Calculated properties

- tetragonal B2NP (space group P-4m2, No. 115), ε_biax = -2% in the (001) plane: HSE computed lowest direct band-gap energy E_dir 1.454 eV
- monoclinic RbBe2F5 (space group C2, No. 5): HSE computed lowest direct band-gap energy E_dir 9.619 eV
- trigonal SrBiPO6 (space group P312, No. 149), at the lattice parameters of BaBiPO6: DD-RSH-CAM computed lowest direct band-gap energy E_dir 4.337 eV
- trigonal InAl3N4 (space group P3m1, No. 156): DSH computed lowest direct band-gap energy E_dir 3.052 eV
- triclinic AgAuHgSiSeTe3 (space group P1, No. 1): LDA (remark: doubtful: the gap is so narrow that the bands may be crossed or inverted) computed lowest direct band-gap energy E_dir 0.066 eV
- tetragonal Ti3Pt3Ge2C (space group I-4m2, No. 119): PBEsol0 computed lowest direct band-gap energy E_dir 2.150 eV
- GaAl2Sb3 (space group P3m1), at 8 GPa: GW (G0W0 from PBE) computed lowest direct band-gap energy E_dir 1.540 eV
- rhombohedral B7P2As3Sb2 (space group R3m, No. 160): HSE computed lowest direct band-gap energy E_dir 2.085 eV
- rhombohedral MgHgO2 (space group R-3m, No. 166), under uniaxial strain of +2.4% in the [0001] direction, other dimensions fixed: rev-vdW-DF2 computed lowest direct band-gap energy E_dir 1.894 eV
- monoclinic In3AlP3As (space group Cm, No. 8), at the lattice parameters of In3AlP3Sb: HISS computed lowest direct band-gap energy E_dir 1.679 eV
- monoclinic Ge7Si (space group Cm, No. 8): r²SCAN computed lowest direct band-gap energy E_dir 0.557 eV
- rhombohedral PbSnSSe (space group R3m, No. 160): LDA (VWN) (remark: doubtful: the gap is so narrow that the bands may be crossed or inverted) computed lowest direct band-gap energy E_dir 0.132 eV
- orthorhombic Ra2YSbO6 (space group Immm, No. 71), at the lattice parameters of Ra2YBiO6: DSH computed lowest direct band-gap energy E_dir 6.220 eV
- trigonal Ga2AlP2As (space group P3m1, No. 156), ε_biax = +3.6% in the (0001) plane: DSH computed lowest direct band-gap energy E_dir 1.728 eV
- beta-cristobalite SiO2 (space group I-42d, No. 122), ε_biax = +1.5% in the (100) plane: DD-RSH-CAM computed lowest direct band-gap energy E_dir 10.99 eV [observed: unstrained SiO2 (P42/mnm): optical gap 8.75 eV (single crystal, 290 K, optical absorption threshold)]
- monoclinic Ga2AlAsTe3 (space group Cm, No. 8): PBEsol0 computed lowest direct band-gap energy E_dir 1.338 eV
- monoclinic PbMg4Te3Se2 (space group C2/m, No. 12): HSE computed lowest direct band-gap energy E_dir 1.798 eV
- RbLiTeO4 (space group I-4): r²SCAN+D3(BJ)-ATM computed lowest direct band-gap energy E_dir 3.736 eV
- cubic Cs2KAlCl6 (space group Fm-3m, No. 225): HSE computed lowest direct band-gap energy E_dir 6.105 eV
- LiCd2GaO4 (space group I-42m), on the lattice of LiZn2GaO4: HSE computed lowest direct band-gap energy E_dir 2.588 eV
- tetragonal Ba4Hf3O10 (space group I4/mmm, No. 139), external pressure of 4 GPa: r²SCAN computed lowest direct band-gap energy E_dir 4.280 eV
- K2HgBr3Cl (space group Cm): RS-DDH computed lowest direct band-gap energy E_dir 4.677 eV
- CdZnTe2 (space group Pmm2): RS-DDH computed lowest direct band-gap energy E_dir 1.692 eV
- tetragonal scheelite BiVO4 (space group I4_1/a, No. 88), ε_biax = +1% in the (001) plane: DD-r²SCANH computed lowest direct band-gap energy E_dir 3.622 eV